{"formula": "Fe2OF3", "sg": "No. 63", "case": "biaxially strained by +0.5% in the (001) plane", "xc": "DFT-PBE", "remark": "not the ground state", "lattice constant a [Å]": 7.109, "lattice constant b [Å]": 6.672, "lattice constant c [Å]": 6.146, "density [g/cm³]": 4.208, "mean distance to the nearest neighbour [Å]": 2.006, "shortest distance from Fe to its first shell of neighbours [Å]": 1.902}
{"formula": "GaB5N3P3", "sg": "Amm2", "case": "at 0.5 GPa", "xc": "PBE+D3(BJ)", "lattice constant a [Å]": 6.592, "lattice constant b [Å]": 8.967, "lattice constant c [Å]": 5.188, "density [g/cm³]": 2.802, "mean distance to the nearest neighbour [Å]": 1.617, "shortest distance from P to its first shell of neighbours [Å]": 1.757}
{"formula": "Y2ScInN4", "sg": "No. 8", "xc": "DFT-PBEsol", "lattice constant a [Å]": 11.02, "lattice constant b [Å]": 3.344, "lattice constant c [Å]": 5.773, "density [g/cm³]": 6.223, "mean distance to the nearest neighbour [Å]": 2.295, "β of the conventional cell [°]": 99.20}
{"formula": "Au3In2", "sg": "No. 164", "case": "biaxially strained by -2.4% in the (0001) plane", "xc": "DFT-PBE", "lattice constant a [Å]": 4.583, "lattice constant c [Å]": 5.935, "density [g/cm³]": 12.62, "mean distance to the nearest neighbour [Å]": 2.787, "shortest distance from In to its first shell of neighbours [Å]": 2.763, "longest distance from In to its first shell of neighbours [Å]": 3.350, "lab value": "unstrained Au3In2 (P-3m1): a = 4.537, c = 5.659 Å (X-ray diffraction)"}
{"formula": "WMoS2Te2", "sg": "No. 187", "xc": "PBE+D3(BJ)", "lattice constant a [Å]": 3.316, "lattice constant c [Å]": 12.88, "density [g/cm³]": 8.115, "mean distance to the nearest neighbour [Å]": 2.571, "shortest distance from W to its first shell of neighbours [Å]": 2.704, "longest distance from W to its first shell of neighbours [Å]": 2.704}
{"formula": "Ba2ZrTiO6", "sg": "P4/mmm", "case": "-4.5% biaxial strain in the (001) plane", "xc": "DFT-PBE", "lattice constant a [Å]": 3.966, "lattice constant c [Å]": 8.499, "density [g/cm³]": 6.332, "mean distance to the nearest neighbour [Å]": 2.156, "shortest distance from O to its first shell of neighbours [Å]": 1.983, "longest distance from O to its first shell of neighbours [Å]": 2.224}
{"formula": "La5YO9", "sg": "No. 156", "case": "biaxially strained by -2.4% in the (0001) plane", "xc": "DFT-PBE", "lattice constant a [Å]": 3.805, "lattice constant c [Å]": 18.92, "density [g/cm³]": 6.493, "mean distance to the nearest neighbour [Å]": 2.375, "shortest distance from La to its first shell of neighbours [Å]": 2.300, "longest distance from La to its first shell of neighbours [Å]": 2.679}
{"formula": "Li2AgSb", "sg": "No. 63", "case": "biaxially strained by +1.6% in the (001) plane", "xc": "DFT-PBE", "lattice constant a [Å]": 8.222, "lattice constant b [Å]": 7.506, "lattice constant c [Å]": 5.502, "density [g/cm³]": 4.764, "mean distance to the nearest neighbour [Å]": 2.811, "shortest distance from Sb to its first shell of neighbours [Å]": 2.744}
{"formula": "ordered Ga0.25Al0.75S", "sg": "No. 121", "case": "under an applied pressure of 5 GPa", "xc": "DFT-PBEsol", "lattice constant a [Å]": 7.002, "lattice constant c [Å]": 5.710, "density [g/cm³]": 3.309, "mean distance to the nearest neighbour [Å]": 2.406, "shortest distance from S to its first shell of neighbours [Å]": 2.252, "longest distance from S to its first shell of neighbours [Å]": 2.275}
{"formula": "In2GaSe2S", "sg": "Cm", "case": "+0.8% biaxial strain in the (100) plane", "xc": "PBE+D3(BJ)", "lattice constant a [Å]": 19.71, "lattice constant b [Å]": 3.915, "lattice constant c [Å]": 9.394, "density [g/cm³]": 5.021, "mean distance to the nearest neighbour [Å]": 2.530, "shortest distance from In to its first shell of neighbours [Å]": 2.543}
{"formula": "CuGeSb2S5", "sg": "No. 156", "case": "biaxially strained by -0.5% in the (0001) plane", "xc": "rev-vdW-DF2", "lattice constant a [Å]": 3.776, "lattice constant c [Å]": 15.01, "density [g/cm³]": 4.838, "mean distance to the nearest neighbour [Å]": 2.610, "shortest distance from S to its first shell of neighbours [Å]": 2.495, "longest distance from S to its first shell of neighbours [Å]": 2.875}
{"formula": "MgAg", "sg": "No. 166", "xc": "DFT-PBEsol", "lattice constant a [Å]": 3.012, "lattice constant c [Å]": 13.80, "density [g/cm³]": 6.075, "mean distance to the nearest neighbour [Å]": 2.883, "lab value": "MgAg (beta', Pm-3m): density = 6.111 g/cm³ (single crystal, 77 K)"}
{"formula": "CrTiCN", "sg": "No. 8", "case": "biaxially strained by +3.6% in the (001) plane", "xc": "DFT-PBEsol", "lattice constant a [Å]": 5.243, "lattice constant b [Å]": 3.098, "lattice constant c [Å]": 4.975, "density [g/cm³]": 5.542, "mean distance to the nearest neighbour [Å]": 2.092, "shortest distance from Cr to its first shell of neighbours [Å]": 2.067}
{"formula": "CuRh2O4", "sg": "No. 227", "xc": "DFT-PBEsol", "lattice constant a [Å]": 8.479, "density [g/cm³]": 7.264, "mean distance to the nearest neighbour [Å]": 2.006, "shortest distance from Cu to its first shell of neighbours [Å]": 1.996, "longest distance from Cu to its first shell of neighbours [Å]": 1.996}
{"formula": "MnZn5O6", "sg": "P3m1", "case": "-1.5% uniaxial strain along [11-20]", "xc": "DFT-PBE", "lattice constant a [Å]": 3.311, "lattice constant c [Å]": 16.06, "density [g/cm³]": 5.262, "mean distance to the nearest neighbour [Å]": 2.007, "shortest distance from Mn to its first shell of neighbours [Å]": 2.033, "longest distance from Mn to its first shell of neighbours [Å]": 2.041}
{"formula": "RuNiAl2", "sg": "No. 123", "case": "biaxially strained by -1% in the (110) plane", "xc": "DFT-PBEsol", "lattice constant a [Å]": 2.965, "lattice constant c [Å]": 5.616, "density [g/cm³]": 7.189, "mean distance to the nearest neighbour [Å]": 2.507, "shortest distance from Al to its first shell of neighbours [Å]": 2.505, "longest distance from Al to its first shell of neighbours [Å]": 2.965}